{"formula": "Pt3Au", "sg": "Pm-3m", "case": "on the lattice of Fe3Au", "xc": "AM05", "polycrystalline Poisson's ratio ν (Hill average)": 0.386, "longitudinal sound velocity vl (polycrystalline) [km s⁻¹]": 5.929, "transverse elastic wave velocity in the polycrystal [km s⁻¹]": 2.554, "θD from the mean sound velocity [K]": 367.6}
{"formula": "Ta2NbSi6", "sg": "C222", "xc": "PET-OMat-S (machine-learned potential)", "average volume per atom [Å^3/atom]": 14.7}
{"formula": "Zr2Ti2NbN5", "sg": "C2/m", "case": "-1% (001) biaxial strain", "xc": "DFT (PBEsol)", "average volume per atom [Å^3/atom]": 10.4}
{"formula": "Sc2InAlN4", "sg": "R-3m", "case": "R-3m-type order, 40% pairs of dissimilar atoms", "xc": "DFT (PBE)", "average volume per atom [Å^3/atom]": 11.2}
{"formula": "L1₁-ordered CuPt", "xc": "LAK", "calculated band gap [eV]": 0.00}
{"formula": "1T-SnSe2", "sg": "P-3m1", "case": "+4.5% shear strain between [1-100] and [11-20]", "xc": "PBE+D3(BJ)", "energy relative to the unstrained structure [meV/atom]": 6.034, "τ_shear [GPa]": 1.677}
{"formula": "Co2Ni3Si10", "sg": "I4/mmm", "xc": "MACE-MPA-0 (machine-learned potential)", "remark": "without LO-TO splitting", "highest-frequency Γ mode without LO–TO splitting [cm^-1]": 360}
{"formula": "TiHfCN", "sg": "R3m", "case": "+1% uniaxial strain along [11-20]", "xc": "DFT (PBE)", "density of states within about 0.2 eV of the Fermi energy [states/eV per atom]": 0.312, "average electron speed at the Fermi level [10⁵ m/s]": 6.382, "energy relative to the unstrained structure [meV/atom]": 1.454, "axial stress under uniaxial loading (tensile positive) [GPa]": 4.290}
{"formula": "SnGeSe4", "sg": "P-421m", "xc": "DFT (PBE)", "lowest zone-center optical phonon frequency (negative if imaginary) [cm^-1]": -88.13}
{"formula": "Ge5Si3", "sg": "P3m1", "xc": "PET-OMAD-S (machine-learned potential)", "average volume per atom [Å^3/atom]": 21.6}
{"formula": "ZrFeAuIn", "sg": "P4mm", "xc": "PET-OMat-S (machine-learned potential)", "bulk modulus K [GPa]": 97}
{"formula": "tetragonal PTO", "xc": "PBE+U", "remark": "doubtful: it relaxed to a cell whose proportions differ from the given one's by over 8%", "average volume per atom [Å^3/atom]": 14.0, "measured": "volume = 12.66 Å³/atom (90 K, diffraction)"}
{"formula": "Zn3SSeTe", "sg": "P3m1", "xc": "DFT (PBE)", "density [g/cc]": 4.946, "avg. NN distance rNN [angstrom]": 2.456, "lattice parameter along the a axis [angstrom]": 4.099, "unit-cell edge length c [angstrom]": 10.03, "Zn-site bond length averaged over the 4 nearest neighbours [angstrom]": 2.513}
{"formula": "SnZrO3", "sg": "Pm-3m", "case": "started as Pmmm", "xc": "SevenNet-l3i5 (machine-learned potential)", "ΔE (vs. Pm-3m phase) [meV/atom]": 0.00}
{"formula": "TiMoN2", "sg": "P3m1", "xc": "PET-OMat-S (machine-learned potential)", "single-crystal elastic constant C44 [GPa]": 2.76, "polycrystalline Poisson's ratio ν (Hill average)": 0.458}
{"formula": "SrGa2As2", "sg": "P21/c", "case": "-3% (001) biaxial strain", "xc": "DFT (PBEsol)", "remark": "doubtful: the k-points may have missed a band edge, or a crossing of bands", "mh* (harmonic average over directions) [mₑ]": 0.712}